First-principles data

At the GGA-PBEsol level, ordered Hf₀.₂₅Zr₀.₇₅O₂ (space group #121) shows a theoretical smallest direct gap of 4.158 eV.

At the GGA-PBE level, cubic perovskite SnKI₃ (space group #221) (with the lattice vectors of RbSnI₃) shows a theoretical smallest direct gap of 0.466 eV.

At the r²SCAN level, ordered W₀.₂₅Mo₀.₇₅S₁.₅Se₀.₅ (space group #156) (+3% biaxial strain parallel to (0001)) (remark: doubtful: the gap is so narrow that the bands may be crossed or inverted) shows a theoretical smallest direct gap of 0.895 eV.

At the GLLB-SC level, ZnCd₅S₅Se (space group #3) shows a theoretical smallest direct gap of 2.289 eV.

According to PBE+rVV10L, ordered Sc₀.₈Ga₀.₂N (space group #166) (with the lattice vectors of Sc₄InN₅) has a theoretical smallest direct gap of 1.348 eV.

At the WC level, ordered GeHf₀.₅Ti₀.₅O₃ (space group #225) shows a theoretical smallest direct gap of 1.696 eV.

When Ga2Se3 (α, sphalerite, F-43m) is measured, the smallest direct gap is 2.1 eV. According to r2SCAN+rVV10, Ga₂Se₃ (space group #178) has a theoretical smallest direct gap of 1.635 eV.

According to GGA-PBE, WGa₃Sc₃O₁₂ (space group #146) (with the lattice vectors of In₃Ga₃WO₁₂) has a theoretical smallest direct gap of 3.416 eV.

At the GW (G0W0@PBE) level, AlAsO4 (space group I-4) shows a theoretical smallest direct gap of 7.698 eV.

According to r2SCAN+rVV10, WMoSe2Te2 (space group P-6m2) (+1.2% biaxial strain in the (0001) plane) has a theoretical smallest direct gap of 0.320 eV.

In experiments on SiO2 (P42/mnm), the optical gap is 8.75 eV (single crystal, 290 K, optical absorption threshold). According to HSE06@PBE, fluorite-type SiO₂ (space group #225) has a theoretical smallest direct gap of 3.628 eV.

At the r2SCAN+D3(BJ) level, Bi₂Ag₂SO₃ (space group #44) shows a theoretical smallest direct gap of 0.625 eV.